Computed values

With r²SCAN, we obtain for LaPdGaSi [Cmcm, no. 63] an E_form of -0.86 eV/atom.

Calculations on Al₃NP₂ [P3m1, no. 156] with WC (remark: doubtful: the gap is so narrow that the bands may be crossed or inverted) yield a calculated lowest direct bandgap of 0.042 eV.

Calculations on RbMgNaTe₂ [I4̄m2, no. 119] with GGA-PBEsol yield an average volume per atom of 34.0 Å^3/atom.

With r2SCAN+D3(BJ), we obtain for face-centered cubic Ar (at 8 GPa) (remark: doubtful) a harmonic average of the effective mass of holes over crystal directions of 1.339 m₀.

With B3LYP, we obtain for C₄N₄O₄Ge [P2₁/c, no. 14] a calculated energy band gap of 6.89 eV.

With DFT-LDA, we obtain for Li₁₀SiP₂Se₁₂ [P4₂mc, no. 105] (+0.5% uniaxial strain along [100]) a calculated energy band gap of 1.57 eV.

Calculations on BiAsO₄ [I4₁/amd, no. 141] with GGA-PBEsol (remark: without LO-TO splitting) yield a highest Γ-point phonon frequency of 814 cm-1.

Calculations on Ti₃Rh₆In₂Sn [Immm, no. 71] with r²SCAN yield a density of states N(E) averaged over approximately E_F ± 0.4 eV of 0.410 states/eV per atom.

With SCAN, we obtain for C₈H₆S₂ [P2₁/c, no. 14] (-0.75% uniaxial strain along [001]) a conduction-band effective mass of 2.84 m₀.

Calculations on WMoSSe3 [P21/m] (at 0.5 GPa) with HSE06@PBE yield a calculated energy band gap of 1.28 eV.

Calculations on Au₂InSn₄ [R3̄m, no. 166] with GGA-PBEsol yield an E_form of -0.12 eV/atom.

With SevenNet-l3i5 (machine-learned potential), we obtain for CrP₂ [P6̄m2, no. 187] a second-order elastic constant C44 of 67.43 GPa, a ν (Hill average) of 0.394, a longitudinal wave speed c_L in a polycrystal of 6.961 km/s, a transverse elastic wave velocity in the polycrystal of 2.914 km/s and an elastic Debye temperature θ_D of 408.9 K.

Calculations on ScPt₂Au [P4/mmm, no. 123] with PET-OMAD-S (machine-learned potential) yield a bulk modulus B_0 of 184 GPa.

With HSE, we obtain for Cd₆S₂SeTe₃ [P3m1, no. 156] a unit cell dimension a of 4.428 Å, a lattice parameter c of 21.77 Å, a mass density of 5.391 g/cc, a mean distance to the closest neighbouring atom of 2.664 Å, a d_min(Te–first shell) of 2.785 Å and a longest Te–neighbour distance in the first coordination sphere of 2.835 Å.

Calculations on BeZnSi2As4 [I-42m] with PBEsol+D3 yield a conduction-band effective mass of 0.16 m₀.

Calculations on GdYO₄ [Cm, no. 8] with GGA-PBEsol yield a harmonic average of the effective mass of holes over crystal directions of 1.347 m₀ and a largest on-site spin moment of 6.774 Bohr magnetons.

With r2SCAN+D3(BJ), we obtain for C₆FI₂N₃O₆ [C2, no. 5] (+2% uniaxial strain along [001], other dimensions held) an E_strain of 0.635 meV/atom and a uniaxial tensile stress (negative in compression) of 0.613 GPa.

With r2SCAN+D3(BJ), we obtain for NbO₂ [Fmm2, no. 42] a mass density of 5.546 g/cc, a mean distance to the closest neighbouring atom of 2.011 Å, a unit cell dimension a of 2.935 Å, a length of lattice vector b of 9.872 Å, a lattice parameter c of 5.162 Å and a mean distance between the niobium site and the 6 closest atoms of 2.071 Å. As measured, NbO2 (I41/a) has a density of 5.9 g/cm³ (single crystal, 293 K).

With MACE-MPA-0 (machine-learned potential), we obtain for orthorhombic FeTe₂ an average volume per atom of 20.6 Å^3/atom. When it is measured, the volume is 21.44 Å³/atom (diffraction).

With GGA-PBEsol, we obtain for LaFeO₃ [R3̄c, no. 167] (spins up-up-down-down) a magnetic moment of 0.00 Bohr magnetons per atom. Experiment gives LaFeO3 (orthorhombic perovskite, Pnma) a saturation moment per atom of 0.0088 μB (single crystal, in a saturating field, weak ferromagnetic moment of canted antiferromagnet).

With DFT-LDA, we obtain for La2Ni3MnSn4 [P-4m2] (remark: not the ground state; doubtful: it includes the strain energy of another functional's geometry) an E_form of -0.46 eV/atom.

With GGA-PBEsol, we obtain for Mn2Ga5 [P4/mbm] a magnetic moment of 0.57 Bohr magnetons per atom. In experiments on it, the saturation moment per atom is 0.3871 μB (magnetisation measurement).

Calculations on TaSn₂Pt₂Se₁₀ [C2/m, no. 12] with DFT-LDA yield a density of states N(E) averaged over approximately E_F ± 0.4 eV of 0.299 states/eV per atom.

With PET-OMat-S (machine-learned potential), we obtain for Ti₅W [Amm2, no. 38] an average volume per atom of 17.0 Å^3/atom.